* C2F6Hg2O6S2 (P-1), at 1.5 GPa: r2SCAN+D4 V/N 13.3 Å3/atom [lab value: C2F6Hg2O6S2 (P-1) at ambient pressure: volume 15.53 Å³/atom (diffraction)]
* Fe₂Pd₃Pt₂Ni (Amm2): PET-OMat-S (machine-learned potential) V/N 14.1 Å3/atom
* Co₃Ni (R3̄m), +3% biaxial strain in the (0001) plane: AM05 V/N 10.8 Å3/atom
* Mg₅HgS₄Te₂ (P3m1): MACE-MPA-0+D3(BJ) (machine-learned potential) V/N 26.4 Å3/atom
* FePbTeO6 (P-31c): PET-OMat-S (machine-learned potential) (remark: doubtful: it relaxed to a cell whose proportions differ from the given one's by over 8%) V/N 13.6 Å3/atom
* cubic perovskite LaCuO₃, at 4 GPa: DFT (PBEsol) V/N 10.9 Å3/atom [lab value: LaCuO3 (P4/mmm) at ambient pressure: volume 11.59 Å³/atom (diffraction)]
* MgBe₃SeTe₃ (R3m): PET-MAD-S 1.6+D3(BJ) (machine-learned potential) V/N 23.2 Å3/atom
* PtCuNi (P3m1): DFT (r2SCAN) V/N 12.9 Å3/atom